Calculated properties

crystal; symmetry; theory; remark; volume per atom [Å³/atom]; measured
monoclinic AlGaO₃; C2/m; SevenNet-l3i5+D3(BJ) (machine-learned potential); -; 10; -
AsPI₆; R3; PBE+D3(BJ); doubtful; 35; -
Ta3SiC4; P-43m; PBE; -; 13; -
Hf2ZrSnO8; I-42m; SevenNet-0 (machine-learned potential); -; 12; -
WSSe; Cm; PET-OMat-S+D3(BJ) (machine-learned potential); -; 19; -
Ag₃Sb; Pmmn; PET-OMat-S (machine-learned potential); -; 20; volume = 19.03 Å³/atom (diffraction)
Ru₂Ni; P-3m1; PBEsol; -; 13; -
ordered Sc₀.₅Al₀.₅N; C2/m; MACE-MPA-0 (machine-learned potential); -; 10; -
Sb₂Se₃; Pnma; LDA; -; 26; volume = 27.09 Å³/atom (diffraction)
ordered Ga₀.₄Al₀.₆P₀.₄As₀.₆; Cm; PBEsol; -; 22; -
Ga₂Te₃; Cc; LDA; -; 29; -
BiS₂; C2/m; MACE-MPA-0 (machine-learned potential); -; 26; -
VMn₇CN; P4/mmm; MACE-MPA-0 (machine-learned potential); -; 11; -
InBi; P4/nmm; PBE; -; 31; volume = 29.88 Å³/atom (diffraction)
ordered Sn₀.₅Ge₀.₅; F-43m; SCAN; -; 29; -
Te; Pm-3m; PBE+D3(BJ); -; 31; Te (P3121): volume = 33.99 Å³/atom (diffraction)
Tl₃As₅O₉; P31m; rev-vdW-DF2; -; 20; -
Sn; I4/mmm; r²SCAN+rVV10; -; 37; Sn (I41/amd): volume = 27.06 Å³/atom (298 K, diffraction)
Pb4TeS2Se; Pmmm; r2SCAN; -; 30; -
TaMoN₂; P-3m1; PBEsol; -; 10; -
ordered ZnSe₀.₅S₀.₅; P3m1; Stillinger-Weber (force field); -; 21; -
orthorhombic NiGe; Pnma; PBE; -; 14; volume = 13.40 Å³/atom (diffraction)
ordered Na₀.₂₅Li₀.₇₅C; Pmm2; MACE-MPA-0+D3(BJ) (machine-learned potential); -; 13; -
GeSi2N4; P21/m; PET-OMAD-S (machine-learned potential); -; 11; -